Calculated properties

Crystal	Space group	System	Functional	Volume [Å³/atom]	measured
rock-salt lead selenide	-	-	DFT (LDA)	28	volume 28.67 Å³/atom (298 K, diffraction)
IIn2P	No. 187	at p = 4 GPa	DFT (LDA)	28	-
AlGaNSb	No. 25	-	DFT-PBE	19	-
ZrCl4 (zirconium tetrachloride)	No. 13	at p = 6 GPa	PBE+D3(BJ)	22	ZrCl4 (Pa-3) at ambient pressure: volume 27.48 Å³/atom (diffraction)
Co2Ni2PdPt3	No. 25	-3% biaxial strain parallel to (100)	EAM (force field)	13	-
2H-WSe2	P63/mmc	at 1.5 GPa	PBE+D3(BJ)	19	WSe2 (P63/mmc) at ambient pressure: volume 20.26 Å³/atom (diffraction)
PbPd3S4	No. 47	-	DFT (LDA)	20	-
N7Nb6Ta	No. 187	+1.2% biaxial strain parallel to (0001)	MACE-MPA-0 (machine-learned potential)	11	-